First-principles data

DFT-HSE06 predicts that Ga14Se19 in C2 has a theoretical bandgap of 1.73 eV.
DFT-HSE06 predicts that AsLiSr in P-6m2 has a theoretical bandgap of 1.26 eV.
DFT-r2SCAN predicts that Nb2O4Rb in Amm2 has a theoretical bandgap of 0.00 eV.
DFT-HSE06 predicts that Mg6O32Te3UZn14 in C2 has a theoretical bandgap of 3.53 eV.
DFT-HSE06 predicts that MoP4Si2 in R3m has a theoretical bandgap of 1.18 eV.
DFT-HSE06 predicts that BiNa12Nb3O16 in R3m has a theoretical bandgap of 3.92 eV.
DFT-HSE06 predicts that F2K2O11Sr3Ti4 in I4/mmm has a theoretical bandgap of 3.02 eV.
DFT-r2SCAN gives FeNiPt in Cmmm a theoretical bandgap of 0.00 eV.
DFT-r2SCAN predicts that Be3N10Si5Zn2 in I-4 has a theoretical bandgap of 4.05 eV.
DFT-HSE06 gives TeO3 in Im-3 a theoretical bandgap of 2.85 eV. In experiments on TeO3 (VF3-type rhombohedral (phase I, beta-TeO3), R-3c), the band gap is 3.25 eV (powder).
DFT-r2SCAN predicts that W10Ge10Si9 in C2/m has a theoretical bandgap of 0.00 eV.
DD-r²SCANH with spin-orbit coupling gives BeGa2O4 in Pnma a theoretical bandgap of 6.86 eV.